r2SCAN+rVV10 gives Li₂YCuI₆ (space group Pmn2₁) a computed smallest direct gap of 2.71 eV.

r2SCAN gives Mn₉Al (space group P4/nmm) a computed Eg of 0.00 eV.

PBEsol gives TiInB (space group P6̄m2) a G of 63 GPa and a modulus of elasticity in tension of 163 GPa.

PBEsol predicts that V4W5S (space group Cmcm) has a G of 126 GPa and a modulus of elasticity in tension of 325 GPa.

r2SCAN+rVV10 gives Gd₄IrTe₃ (space group P2₁/m) an enthalpy of formation of -1.42 eV/atom.

r2SCAN gives Ca8Mn15SiBP15 (space group P1) a B0 of 65 GPa.

r2SCAN gives the VCrB₈(111) surface (space group Pmmm) (without spin polarization) a γ_surf of 3.05 J/m².

r2SCAN predicts that TiRh₁₁ (space group P3̄m1) has a B0 of 273 GPa.

HSE06 predicts that La4Mg3W3O18 (space group P-3) has an enthalpy of formation of -2.87 eV/atom.

G₀W₀@r2SCAN gives HgGaS₂Cl (space group Pnnm) a computed Eg^G₀W₀ of 2.47 eV.

r2SCAN gives the (11-20) surface of LuSc2WRu4 (space group R-3m) a γ_surf of 2.28 J/m².

r2SCAN+rVV10 predicts that InGaN₂ (space group Pmc2₁) has a B0 of 169 GPa.

G₀W₀@r2SCAN (with r2SCAN's spin-orbit coupling added) gives pyrite-type GeN₂ (space group Pa3̄) a computed lowest direct G₀W₀ quasiparticle gap including SOC of 4.47 eV and a lowest direct bandgap relative to the fundamental bandgap (one-shot GW with spin-orbit interaction) of 0.50 eV.

r2SCAN gives the Fe₂Co₉Ru(101̄1) surface (space group P3̄m1) a γ_surf of 2.59 J/m².

r2SCAN+rVV10 predicts that GaAlS₂ (space group R3m) has an atomic volume of 21.6 Å³ per atom.

r2SCAN gives Sr₇Pd₈AuF₄₈ (space group P1̄) an atomic volume of 14.8 Å³ per atom.

HSE06 gives BiInWO₆ (space group Pca2₁) a computed Eg of 3.19 eV.

r2SCAN gives the Ca₄ZnO₅(101̄7) surface (space group R3̄m) a γ_surf of 0.84 J/m².

HSE06 gives SnGe₇ (space group I4̄2m) a computed Eg of 0.32 eV. In the lab, SnGe7 (alloy, Fd-3m) shows a band gap of 0.46 eV (film, 295 K, photoluminescence peak).

r2SCAN gives the ZrWC₂(101̄1) surface (space group P6₃/mmc) a γ_surf of 2.83 J/m².

r2SCAN gives Ti₂Co₂Ga₁₀H (space group I4mm) (without spin polarization) an enthalpy of formation of -0.23 eV/atom.

r2SCAN predicts that the ZnHfO₃(112̄6) surface (space group R3̄c) has a γ_surf of 1.38 J/m².

DD-r2SCANH with spin-orbit coupling predicts that KNaBiS₂ (space group P1̄) has a computed Eg of 2.28 eV.

r2SCAN gives CaEu₂Ag₂ (space group P4/mbm) a crystal density of 6.11 g/cc, a signed distance to the hull of all other phases (positive above) of -1 meV atom⁻¹, an E_coh of 2.70 eV/atom and a D(EF) of 0.77 per eV per atom.

r2SCAN predicts that BiIn₂O₃F₃ (space group P2/c) has a B0 of 87 GPa.

r2SCAN+rVV10 gives the (0001) surface of NaTl5Sr9O12 (space group P31m) a γ_surf of 0.18 J/m².

r2SCAN+rVV10 gives the Ti₅Fe₂Ru₈Sn₂Si₃(101) surface (space group C2/m) (without spin polarization) a work function Φ of 4.48 eV.

r2SCAN predicts that Ta₅NbC₆ (space group C2/m) has a crystal density of 13.30 g/cc, a signed distance to the hull of all other phases (positive above) of 5 meV atom⁻¹, an E_coh of 8.34 eV/atom and a D(EF) of 0.28 per eV per atom.

r2SCAN predicts that RbLa₃Hf₄Sb₂Te₂O₂₄ (space group P1) has a crystal density of 7.14 g/cc, a signed distance to the hull of all other phases (positive above) of 31 meV atom⁻¹ and an E_coh of 5.95 eV/atom.

derived from HSE06, and from the study of self-trapping (r2SCAN, with the carrier's self-interaction removed) gives Cs₂TeO₄ (space group Pnma) a computed energy gap minus the level depth of the self-trapped hole polaron of 2.58 eV.

HSE06 predicts that LiLaOTe (space group P4/nmm) has a computed Eg of 2.97 eV.

PBEsol predicts that Rh₇AsP₃ (space group I4/mmm) has a B0 of 185 GPa.